Simulation summary

compound; space group; system; experimental value; theory; remark; static relative permittivity
low quartz (silica); -; -; static permittivity = 4.49 (quartz, 293 K); DFT-PBE; -; 5
ordered Mg0.75Zn0.25O; Pm-3m; uniaxial strain ε = -0.5% along [110]; -; DFT-PBE; -; 14
anatase-type tin dioxide; -; -; SnO2 (P42/mnm): static permittivity = 13 (298 K); DFT-PBE; -; 10
ordered In0.5Al0.5P; P-4m2; uniaxial strain ε = +0.8% along [001]; -; DFT-PBEsol; -; 12
ordered Sn0.5Si0.5O2; Pnc2; -; -; DFT-PBEsol; -; 16
Na2LiAlH6; Fm-3m; +1% uniaxial strain along [110]; -; DFT-PBEsol; -; 12
Sc2AlN3; R3; -; -; DFT-PBE; -; 17
HfSiC2; P6_3mc; biaxial ε∥ = -0.8%, (0001) plane; -; DFT-PBEsol; doubtful; 20
ordered CdS0.5Se0.5; P3m1; -; -; DFT-PBE; doubtful; 11
Na3AuO; Pm-3m; -; -; DFT-PBEsol; doubtful; 12
copper aluminum diselenide (CuAlSe2); R-3m; -; CuAlSe2 (I-42d): static permittivity = 8.28 (in the basal plane, polarised infrared reflectivity); DFT-PBEsol; -; 11
wurtzite silver bromide; -; -; AgBr (face centered cubic, Fm-3m): static permittivity = 13.1; DFT-PBEsol; doubtful; 7
zinc-blende SnC; F-43m; -; -; DFT-PBEsol; doubtful; 14
ScGaAl2N4; Pm; -; -; DFT-PBEsol; -; 11
SnZrO3; R3m; biaxial ε∥ = -0.5%, (0001) plane; -; DFT (r2SCAN); -; 23
strontium hydride (SrH2); Pnma; keeping the BaH2 lattice; -; DFT-PBEsol; -; 18